- PbBiTe2Br (Pnma): r2SCAN+rVV10 theoretical density 7.36 g/cm^3, energy relative to competing phases 29 meV per atom, atomisation energy per atom 2.95 eV per atom
- half-Heusler CoHfSb: r2SCAN theoretical energy gap 1.30 eV
- LaNiO4Y (Cmc2_1): r2SCAN+U formation enthalpy -3.02 eV per atom
- antifluorite Ir2P: r2SCAN formation enthalpy -0.47 eV per atom
- tavorite-type FLiMgO4S: r2SCAN formation enthalpy -2.41 eV per atom
- CsH (P63/mmc): the RPA on the volume (on PBEsol's orbitals) RPA equilibrium volume 38.08 Å³/atom [experimental value: CsH (Fm-3m): volume = 32.40 Å³/atom (diffraction)]
- CrF4Na (P-42_1m): r2SCAN total magnetic moment per atom 0.00 μB/atom
- Ni2SnTi2 (P4/mbm): r2SCAN formation enthalpy -0.47 eV per atom
- La3Mg (Pm-3m): r2SCAN total magnetic moment per atom 0.00 μB/atom
- CuGeYb (P6_3/mmc): PBEsol f-electron excitation energy to the unoccupied bands in the Hubbard-I approximation 6.0 eV
- Cu2FeMnS4 (Pmn2_1): r2SCAN mean atomic volume 18.6 Å³/atom
- AuO5TeTl3 (P-1): r2SCAN+rVV10 formation enthalpy -0.86 eV per atom